DFT results

At the HSE level, Pb2LuSbO6 in Fm-3m shows a computed band gap of 3.71 eV.
At the HSE level, MnCuP in P4222 shows a computed band gap of 1.17 eV.
According to r²SCAN, RhNbO4 in P-1 (gap: HSE06, wavelength: 589, thickness: 500) has a computed Kane energy of the transition across the least direct gap of 0.00 eV.
At the HSEsol level, HgBaO2 in Pnnm shows a volume of 20.4 Å³ per atom. In the lab, HgBaO2 (P6322) shows a volume of 20.59 Å³/atom (diffraction).
According to HSE, NbLi7N4 in I-42m has a computed band gap of 4.37 eV.
At the r²SCAN level, CoCeSi3 in I4mm shows a density of 5.87 g/cm³, an energy above competing phases of -29 meV/atom, a cohesive energy of 5.19 eV/atom and a states at Fermi level of 0.58 per eV per atom.
At the r²SCAN level, AlCs2F5 in P4/mmm shows a density of 4.63 g/cm³, an energy above competing phases of 82 meV/atom and a cohesive energy of 4.60 eV/atom.
According to HSE, CaThPt2Sb2 in P-4m2 has a computed least direct gap of 0.47 eV.
At the an optimally tuned hybrid (PBE-based) level, AlPO4 in Fddd shows a computed excess of the least direct gap over the band gap, by the optimally tuned hybrid of 0.00 eV, a tuned share of exact exchange at short range of 44.2 % and a spread of the Wannier function that it's tuned on of 3.32 Å².
At the r²SCAN level, Hg2K in I4_1/amd shows a volume of 34.4 Å³ per atom. Measurements on Hg2K (Imma) find a volume of 30.55 Å³/atom (diffraction).
At the HSE level, WAlO4 in P-1 shows a computed least direct gap of 1.98 eV, a density of 7.78 g/cm³ and an energy above competing phases of 52 meV/atom. When WAlO4 (C2/m) is measured, the density is 7.69 g/cm³ (single crystal).
According to r²SCAN, Li2MgSiO4 in Pmn21 has a density of 2.68 g/cm³, an energy above competing phases of -21 meV/atom and a cohesive energy of 5.43 eV/atom.
According to r2SCAN with spin-orbit coupling, cubic HfPbO3 has a spin splitting at the valence edge in r2SCAN of 0.000 meV, a Rashba coefficient of the valence edge in r2SCAN of 0.00 eV Å, a spin splitting at the conduction edge in r2SCAN of 0.000 meV, a Rashba coefficient of the conduction edge in r2SCAN of 0.00 eV Å and a valley splitting of the valence edge in r2SCAN of 0.000 meV.
According to r²SCAN, AgLaO2 in P6_3/mmc has a mean electron mass of 0.83 electron masses.
According to the RPA on formation and cohesion (on PBEsol's orbitals), CsCl-type CdY has a formation energy by the RPA of -0.41 eV per atom and a cohesive energy by the RPA of 2.88 eV per atom.
At the G0W0 with the Bethe-Salpeter equation (from r2SCAN) level, BeLiKF4 in P6_3 shows a computed optical gap by G0W0 and the Bethe-Salpeter equation of 10.17 eV, an energy of the lowest direct exciton by G0W0 and the Bethe-Salpeter equation of 10.25 eV and a computed binding energy of the exciton that the optical gap counts of 2.00 eV.
According to r2SCAN+rVV10, RbKPtC2 in P3m1 has a net moment of 0.00 μB per atom.
At the r2SCAN+U level, V5Li3O8 in P2/m shows a largest atomic moment of 2.09 μB, a magnetisation of 0.16 T and a lead of parallel spins over the best other order of -132 meV per magnetic atom.
At the r²SCAN level, Y4Sn3 in I-43d shows an energy of formation of -0.89 eV per atom.
According to GGA-PBE, La5Sn3 in P63/mcm has a density of 6.32 g/cm³, an energy above competing phases of 9 meV/atom, a cohesive energy of 4.53 eV/atom and a states at Fermi level of 1.21 per eV per atom.
At the r²SCAN level, Li3CoNiGa3 in R3m shows a volume of 12.4 Å³ per atom.
According to r²SCAN, NiSr2O3 in Cmcm has a net moment of 0.00 μB per atom.
According to r2SCAN+U, VNiO4 in C2/c (element: Li) has a mean binding energy of Li in the voids of 4.63 eV per atom, a mean voltage on filling with Li of 4.63 V, a swelling on filling with Li of 9.4 %, a Li atoms taken up per formula unit of 1 and an energy above rivals once filled with Li of 16 meV per atom.
According to r²SCAN, LiURuO6 in P-31c has a net moment of 0.00 μB per atom.